DFT results

According to r²SCAN+U, LuWO5 (space group C2/c) (remark: the magnetic order is undecided) has a largest atomic moment of 0.83 μB, a magnetisation of 0.09 T and a lead of parallel spins over the best other order of 0.0 meV per magnetic atom.
According to DFT (r2SCAN), tetragonal Rh₄Zr₃Te₄ (space group I-42m) has a magnetic moment of 0.00 μB/atom.
At the hybrid DFT (HSE06) level, tetragonal KLiO (space group P4/nmm) shows a theoretical least direct gap of 4.85 eV.
At the r²SCAN+rVV10 level, rhombohedral Sb₂TeSe₂ (space group R-3m) shows a density of 6.07 g/cm³, an energy above competing phases of 47 meV/atom and a cohesive energy of 2.89 eV/atom.
According to hybrid DFT (HSE06), LSO (LSO) has a theoretical band gap of 6.32 eV. As measured, it has an optical gap of 6.6 eV (8 K).
At the hybrid DFT (HSE06) level, monoclinic tin(IV) sulfate (space group P2₁/c) (carriers: electrons) shows a least vertical distance from the electrons' band to the next, near its edge, in HSE06, up to 5 eV of 1.35 eV.
According to DFT (r2SCAN), a hexagonal niobium phosphide(10-10) slab (space group P6₃/mmc) has a work function of 3.61 eV.
At the hybrid DFT (HSE06) level, BaSr3Ti2O8 (space group Amm2) shows a theoretical band gap of 3.52 eV.